Computed values

ordered Ga0.5Al0.5Bi in #156
functional: DFT-PBEsol
cell volume per atom: 31.9 Å^3/atom

NiO in Cmcm
functional: DFT-PBEsol
cell volume per atom: 8.8 Å^3/atom
lab value: NiO (Fm-3m): volume 9.12 Å³/atom (diffraction)

Pb2CaCl6 in I4/mmm
functional: PET-OMAD-S (machine-learned potential)
cell volume per atom: 28.1 Å^3/atom

GaS in R$\bar{3}$m, No. 166, +1.2% biaxial strain in the (0001) plane
functional: r2SCAN+rVV10
cell volume per atom: 22.0 Å^3/atom
lab value: unstrained GaS (P63/mmc): volume 21.57 Å³/atom (diffraction)

PtTe in P63/mmc
functional: DFT-PBEsol
cell volume per atom: 21.4 Å^3/atom
lab value: volume 19.93 Å³/atom (diffraction)

C$_5$GeSi$_4$Sn$_2$ in P3m1, No. 156
functional: DFT (r2SCAN)
cell volume per atom: 13.7 Å^3/atom

AsKO$_2$ in Pbcm, No. 57
functional: MACE-MPA-0 (machine-learned potential)
cell volume per atom: 19.5 Å^3/atom
lab value: volume 18.03 Å³/atom (diffraction)

Al$_6$Ni$_2$PtRh$_3$ in P4mm, No. 99, -2.25% biaxial strain in the (001) plane
functional: PET-OMat-S (machine-learned potential)
cell volume per atom: 13.1 Å^3/atom

InPbSi in P6$_3$/mmc, No. 194, at 1.5 GPa
functional: SCAN
cell volume per atom: 23.6 Å^3/atom

TeZn, -1% biaxial strain in the (001) plane
functional: bond-order (force field)
cell volume per atom: 27.2 Å^3/atom
lab value: unstrained TeZn (F-43m): volume 28.22 Å³/atom (diffraction)

Pb2NbZrO6 in P4/mmm
functional: DFT-PBE
cell volume per atom: 14.2 Å^3/atom

BaF$_2$I$_2$Mg in Cm, No. 8
functional: DFT-PBE
cell volume per atom: 28.7 Å^3/atom